{"formula": "AuAg3O2", "sg": "R-3m", "case": "P = 7.5 GPa", "xc": "SevenNet-0 (machine-learned potential)", "cell volume per atom [Å³ per atom]": 16}
{"formula": "Ga5AlN5P", "sg": "Cm", "case": "+0.5% uniaxial strain parallel to [010]", "xc": "GGA-PBE", "longest center-to-vertex distance in the N coordination polyhedron [Å]": 2.090, "average transverse strain [%]": -0.122}
{"formula": "InBPAs", "sg": "Pmm2", "xc": "GGA-PBEsol", "remark": "doubtful", "electronic density of states near the Fermi level (within about 0.2 eV) [states/eV per atom]": 0.104}
{"formula": "HgZnSSe", "sg": "R3m", "case": "(0001)-plane biaxial strain: +3%", "xc": "Stillinger-Weber (force field)", "strain energy [meV/atom]": 15.31, "average of the two in-plane principal stresses (tension taken as positive) [GPa]": 3.434}
{"formula": "W2Hf2S3Te5", "sg": "Pm", "xc": "rev-vdW-DF2", "electronic density of states near the Fermi level (within about 0.4 eV) [states/eV per atom]": 0.569}
{"formula": "Pb2HfTiO6", "sg": "Pmm2", "case": "-0.5% biaxial strain in the (100) plane", "xc": "GGA-PBEsol", "longest center-to-vertex distance in the Pb coordination polyhedron [Å]": 2.889, "(100) out-of-plane strain [%]": 0.361}
{"formula": "KHgCl3", "sg": "Pm-3m", "xc": "revPBE+D3(BJ)", "remark": "doubtful: it includes the strain energy of another functional's geometry", "ΔE_f [eV per atom]": -1.3, "lab value": "KHgCl3 (phase not stated): formation enthalpy -671.1 kJ/mol"}
{"formula": "CSiO4", "sg": "P-3m1", "xc": "SCAN", "computed direct band gap [eV]": 2.411}
{"formula": "K2InGaSe4", "sg": "I-42m", "xc": "GGA-PBEsol", "remark": "without LO-TO splitting", "highest optical phonon frequency at Γ [cm⁻¹]": 255}
{"formula": "Sr2IrO4", "sg": "I4/mmm", "xc": "MS2", "remark": "doubtful: it includes the strain energy of another functional's geometry", "ΔE_f [eV per atom]": -2.1}
{"formula": "TlAlSSe", "sg": "R3m", "xc": "r²SCAN", "cell volume per atom [Å³ per atom]": 22}
{"formula": "SrTi2GeO6", "sg": "P4/mmm", "case": "P = 2 GPa", "xc": "B3LYP", "computed electronic band gap [eV]": 3.7}
{"formula": "MgCdZn2S4", "sg": "P3m1", "case": "-0.5% biaxial strain in the (0001) plane", "xc": "GGA-PBEsol", "strain energy [meV/atom]": 0.479, "average of the two in-plane principal stresses (tension taken as positive) [GPa]": -0.578}
{"formula": "ordered GeS0.5Se0.5", "case": "sheet, biaxial in-plane strain ε = +2%", "xc": "r²SCAN", "remark": "doubtful: it relaxed to a cell whose proportions differ from the given one's by over 8%; without LO-TO splitting", "highest optical phonon frequency at Γ [cm⁻¹]": 344}
{"formula": "ordered Ge0.5Si0.5S2", "sg": "I-4", "case": "-1.5% uniaxial strain parallel to [001]", "xc": "PET-OMat-S (machine-learned potential)", "remark": "without LO-TO splitting", "highest optical phonon frequency at Γ [cm⁻¹]": 510}
{"formula": "ZrHfO4", "sg": "P21/c", "xc": "HSE", "computed electronic band gap [eV]": 5.4}
{"formula": "ordered Cd0.875Mg0.125Se", "sg": "P3m1", "xc": "GGA-PBEsol", "hole eff. mass (directional harmonic avg.) [m0]": 0.219}
{"formula": "IrMoO5", "sg": "Amm2", "case": "(001)-plane biaxial strain: +3.6%", "xc": "r²SCAN", "remark": "doubtful", "strain energy [meV/atom]": 52.70}
{"formula": "In3AsSb2", "sg": "Imm2", "xc": "revPBE", "computed electronic band gap [eV]": 0.0}
{"formula": "ordered In0.5Ga0.5N", "sg": "P3m1", "case": "P3m1-type order, 38% pairs of dissimilar atoms", "xc": "LDA", "mass per unit volume [g/cm3]": 6.755, "mean nearest-neighbour distance [Å]": 1.985, "lattice parameter along the a axis [Å]": 3.324, "unit-cell parameter c [Å]": 21.84}
{"formula": "SnGe5Si2", "sg": "R3m", "case": "at 1.5 GPa", "xc": "PET-OMat-S (machine-learned potential)", "cell volume per atom [Å³ per atom]": 24}
{"formula": "GeMoS4", "sg": "Imma", "xc": "GGA-PBEsol", "cell volume per atom [Å³ per atom]": 19}
{"formula": "MnPtNi6", "sg": "P4/mmm", "xc": "GGA-PBEsol", "electronic density of states near the Fermi level (within about 0.2 eV) [states/eV per atom]": 1.477, "spin polarization ratio near the Fermi energy [%]": -40.20, "maximum local spin moment [Bohr magnetons]": 3.074}
{"formula": "Heusler Co2FeSi", "xc": "PBE+D2", "electronic density of states near the Fermi level (within about 0.2 eV) [states/eV per atom]": 0.831, "average band velocity magnitude at E_F [10⁵ m/s]": 2.780, "spin polarization ratio near the Fermi energy [%]": -57.49, "maximum local spin moment [Bohr magnetons]": 2.723, "lab value": "ordered moment 2.6 μB (L2_1 full Heusler, for Fe, 300 K, XMCD at L2)"}
{"formula": "WV3SeTe7", "sg": "Pm", "case": "in the WMo3SeTe7 lattice", "xc": "LDA", "computed electronic band gap [eV]": 0.0}
{"formula": "MoO2 (molybdenum dioxide)", "case": "sheet", "xc": "HSE", "computed electronic band gap [eV]": 1.6}
{"formula": "VNbO4", "sg": "Cmmm", "case": "spins antiparallel between neighbouring (010) planes", "xc": "r²SCAN", "magnetization M [μB per atom]": 0.0}
{"formula": "RuGe", "sg": "Pm-3m", "case": "-1.2% uniaxial strain parallel to [001]", "xc": "PET-OMat-S (machine-learned potential)", "strain energy [meV/atom]": 2.062, "uniaxial stress (tension positive) [GPa]": -4.013}
{"formula": "TaWAl", "sg": "P-6m2", "xc": "r²SCAN", "remark": "doubtful: the cell is unstable against strain in DFT", "elastic tensor component C11 [GPa]": 369.2, "elastic tensor component C12 [GPa]": 176.7, "elastic tensor component C13 [GPa]": 40.69, "elastic tensor component C33 [GPa]": 455.9, "elastic tensor component C44 [GPa]": -58.93}
{"formula": "ZnIn2Se4", "sg": "Fd-3m", "xc": "GGA-PBEsol", "cell volume per atom [Å³ per atom]": 24, "lab value": "ZnIn2Se4 (I-4): volume 26.60 Å³/atom (diffraction)"}
{"formula": "GeSi7C7Sn", "sg": "P3m1", "case": "uniaxially strained by +1% along [0001], zero transverse strain", "xc": "GGA-PBEsol", "mean nearest-neighbour distance [Å]": 1.939, "shortest bond length from C to its first coordination sphere [Å]": 1.848, "longest center-to-vertex distance in the C coordination polyhedron [Å]": 2.066}
{"formula": "Mn2Ni2N", "sg": "Cmmm", "xc": "PW91", "electronic density of states near the Fermi level (within about 0.2 eV) [states/eV per atom]": 0.739, "spin polarization ratio near the Fermi energy [%]": -26.54, "maximum local spin moment [Bohr magnetons]": 2.653}